Simulation summary

DD-r2SCANH gives F6TaTl (R-3, No. 148) a calculated Eg of 8.49 eV. PBEsol predicts that AuCu2InSe4Ti (P-42m, No. 111) has a calculated smallest valence-to-conduction band gap at the same k-point of 1.068 eV. mBEEF gives Nb5Se2 (I4/mmm, No. 139) a calculated Eg of 0.00 eV. MACE-MPA-0 (machine-learned potential) predicts that Hg2MgTe3 (I4/mmm, No. 139) (remark: without LO-TO splitting) has a top zone-centre optical mode of 160 1/cm. N12 gives Ru4NiAl5 (C2/m) a calculated Eg of 0.00 eV. r2SCAN gives AlAs2B7P6 (P3m1, No. 156) a V/N of 13.0 Å³ per atom. TPSS predicts that AuSc2 (I4/mmm, No. 139) has a V/N of 21.3 Å³ per atom. r2SCAN predicts that Co2SiGe (P21) has an E_f of -0.24 eV atom⁻¹. BEEF-vdW predicts that Ni4Mo3WO16 (C2) has a maximum spin magnetic moment on a single atom of 1.552 μB. r2SCAN gives Co4Mo2NbTa (P-4m2, No. 115) an a-axis lattice constant of 4.227 Å, a cell length c of 5.976 Å, a ρ of 10.91 g/cm³ and a mean distance to the closest neighbouring atom of 2.581 Å. r2SCAN predicts that Ca2Lu3ScO8 (Cm) has a V/N of 12.9 Å³ per atom. PBEsol gives CCr2Sc2Si2 (C2/m, No. 12) (16 GPa) a V/N of 12.8 Å³ per atom. TPSS gives Al4As3N (Amm2, No. 38) (8 GPa) a DOS near EF (about ±0.2 eV) of 0.112 states/eV per atom. HSE06+D3 predicts that Sn2PtS3Se3 (P3m1) (-1.6% biaxial strain in the (0001) plane) has a V/N of 22.9 Å³ per atom. optB86b-vdW gives MoS8W3 (Imm2, No. 44) a calculated smallest valence-to-conduction band gap at the same k-point of 1.532 eV. When Mo0.25W0.75S2 (alloy, P63/mmc) is measured, the optical gap is 1.9 eV (1 layer, reflectance contrast at room temperature). r2SCAN predicts that CaFeOS (Cmc21) has a maximum spin magnetic moment on a single atom of 3.322 μB.